First-principles data

Formula	Space group	Case	Theory	Remark	Theoretical minimum direct energy gap [eV]	measured
ScLuO3	C2/m	-	PW91	-	3.867	-
2H-WS2	P6_3/mmc	-	r2SCAN+rVV10	-	1.930	smallest direct gap 1.97 eV (roughly, as the A exciton's energy, at an unstated temperature, by spectroscopic ellipsometry, on exfoliated multilayer flakes)
(010)-oriented AlInCu2O4 surface	C2/m	t_film = 6.2 Å	PBE	-	0.448	-
GaTe	R3m	atomically thin sheet, 4 ML	HSE06@PBE	-	1.391	GaTe (P63/mmc): smallest direct gap 1.45 eV (film, optical transmission)
(0001)-oriented Ti3Zn2O8 surface	R-3m	t_film = 14.1 Å	LDA	-	2.306	-
AlBN2	-	(11-20) thin film, ~7 Å thick ({110} of the parent cubic lattice)	PBEsol	-	2.273	-
(11-20)-oriented PbSiC2 surface	P3m1	t_film = 3.4 Å	PBE+D3(BJ)	-	0.894	-
brookite (TiO2)	-	(010) surface plane, t_film = 4.6 Å	HSE06	-	4.956	bulk TiO2 (brookite, Pbca): band gap 3.0 eV
(100)-oriented SnGeO4 surface	Cmmm	t_film = 6.5 Å	HSE06@PBE	-	2.690	-
Cd3SeTe2	I-4m2	(100) surface, 4.5 Å film	HSE06@PBE	-	2.506	-
YScAlN3	P3m1	(11-20) surface, 6.4 Å film	PBEsol	-	1.465	-
SnSiGe2	I-42d	-	GLLB-SC	-	0.868	-
HfSeS	P3m1	atomically thin sheet, 3 ML	HSE06@PBE	-	2.476	-
SnGeS2Se2	Pm	atomically thin sheet, 1 monolayer	LDA+SOC	-	0.305	-
Mg5ZnO6	C2/m	(100) surface, 6.3 Å film	vdW-DF2	-	3.422	-
β-CdH2O2	-	atomically thin sheet, 2 ML	HSE06@PBE	-	3.661	-
ZnS	-	(10-10) thin film, thickness of about 10 Å, with substitution of the outermost S by Se	HSE06@PBE	-	2.757	-
(11-20)-oriented Al2InP2As surface	P3m1	t_film = 4.0 Å	HSEsol	-	2.831	-
(110)-oriented cubic ZnTe surface	-	t_film = 17.3 Å	PBE0@PBE	-	3.203	bulk ZnTe (F-43m): band gap 2.26 eV (bulk)
(110)-oriented MgGeP2 surface	I-42d	t_film = 6.1 Å	HSE06@PBE	-	1.270	bulk MgGeP2 (sphalerite, F-43m): band gap 2.0 eV
TiZrN2I2	Pmm2	atomically thin sheet, 2 ML	HSE06	-	1.084	-
GeSb2Te4	R3m	sheet, 1 layer	HSE06	-	0.680	-
(11-20)-oriented AlGa3N4 surface	P3m1	t_film = 7.9 Å	AM05	-	2.036	AlGa3N4 (alloy, P63mc): band gap 3.95 eV (film, 106 nm, 300 K, spectroscopic ellipsometry)
PbSnS2	Amm2	sheet, 1 layer	LDA	doubtful	1.363	-